First-principles data

compound & space group & system & theory & remark & result & measured \\
\hline
HfTa2NbN4 & P-6m2 & +3.6% biaxial strain in the (0001) plane & PBEsol & - & out-of-plane strain ε$_{⊥}$ for the (0001) orientation -1.972 % & - \\
Ge2 Hf1 Ti1 & Pmmn & - & r2SCAN & doubtful: it includes the strain energy of another functional's geometry & formation enthalpy -0.47 eV per atom & - \\
gamma-molybdenum monocarbide & P$\bar{6}$m2 & +0.5% uniaxial strain parallel to [0001] & PBE & - & mean density of states in a window of roughly ±0.2 eV centred on E$_{F}$ 0.217 states/eV per atom; average Fermi velocity 5.444 10⁵ m/s; E(ε) − E(0) 0.595 meV atom⁻¹; σ$_{uniaxial}$ (tensile > 0) 3.951 GPa & - \\
MnVC2 & Amm2 & - & r2SCAN & doubtful & mean density of states in a window of roughly ±0.2 eV centred on E$_{F}$ 0.538 states/eV per atom; average Fermi velocity 3.318 10⁵ m/s; degree of spin polarisation around E$_{F}$ -10.72 %; largest atomic spin magnetic moment 2.539 Bohr magnetons & - \\
Al4As3Sb & R3m & +1.2% biaxial strain in the (10-10) plane & LDA & - & hole effective mass (harmonic mean over directions) 0.232 mₑ & - \\
magnesium titanate & P4mm & - & HSE06 & - & calculated bandgap energy 4.69 eV & MgTiO3 (geikielite, R-3): band gap 3.7 eV \\
Ga1 O6 Sr2 V1 & P4/mmm & - & PBEsol & - & volume per atom 11.4 Å3/atom & - \\
Au1 In1 O2 & P6$_{3}$/mmc & - & MACE-MPA-0 (machine-learned potential) & - & formation enthalpy -1.11 eV per atom & - \\
cubic perovskite potassium tin iodide & Pm$\bar{3}$m & - & PBEsol & - & volume per atom 46.2 Å3/atom & - \\
Fe5Ni & Cmmm & - & PBE & - & magnetic moment per atom 2.25 μB per atom & - \\
Sn3ZnO4 & Amm2 & - & PBE+D3(BJ) & - & unit-cell parameter a 3.970 Å; b 7.455 Å; unit-cell parameter c 9.421 Å; calculated density 5.784 g/cc; nearest-neighbor distance averaged over all atoms 2.114 Å & - \\
Pb1 Se1 Te1 Zn1 & R3m & - & PBE & - & hole effective mass (harmonic mean over directions) 0.589 mₑ & - \\
PZT 50/50 & I4mm & - & GLLB-SC & - & calculated minimum direct energy gap 4.307 eV & - \\
Br1 N2 Sc1 V2 & P$\bar{6}$m2 & +3% uniaxial strain parallel to [1$\bar{1}$00] & PBEsol & - & mean density of states in a window of roughly ±0.2 eV centred on E$_{F}$ 0.727 states/eV per atom; E(ε) − E(0) 8.736 meV atom⁻¹; σ$_{uniaxial}$ (tensile > 0) 7.207 GPa & - \\
magnesium metasilicate & R32 & - & HSE06@PBE & - & calculated minimum direct energy gap 7.289 eV & MgSiO3 (enstatite, Pbca): band gap 8.8 eV (300 K, normal-incidence specular reflectance) \\
Al2PAs & P3m1 & at 1.5 GPa & PBE & - & volume per atom 21.7 Å3/atom & - \\
Hg1 Mn2 Te3 & I$\bar{4}$m2 & FM & PBEsol & - & volume per atom 31.6 Å3/atom & - \\
Cs1 F2 Na1 & P4/mmm & - & LDA & - & calculated bandgap energy 3.72 eV & - \\
chromium antimony trisulfide & - & ultrathin sheet, -2.4% in-plane biaxial strain & WC & - & calculated bandgap energy 0.00 eV & - \\
hexagonal-diamond germanium & P6$_{3}$/mmc & (10$\bar{1}$0) in-plane biaxial strain of +1.2% & r2SCAN & - & volume per atom 23.3 Å3/atom & unstrained Ge (Fd-3m): volume 22.63 Å³/atom (298 K, diffraction) \\
N3 Ti1 V1 Zr1 & P3m1 & - & PBEsol & - & volume per atom 9.8 Å3/atom & - \\
GeSe & - & sheet & PBE & - & EA 3.39 eV & - \\
Pb6S5Se & P-3m1 & - & r2SCAN & - & elastic constant C$_{33}$ 83.91 GPa; elastic constant C$_{44}$ 46.66 GPa; Hill-averaged Poisson ratio 0.265; polycrystalline longitudinal sound velocity 3.622 km s⁻¹; polycrystalline shear wave velocity 2.048 km s⁻¹; elastic-constant Debye temperature T$_{D}$ 225.8 K & - \\
S1 Se1 W1 & - & ultrathin sheet, +0.8% in-plane biaxial strain & PBE & doubtful & ionization potential 5.07 eV & - \\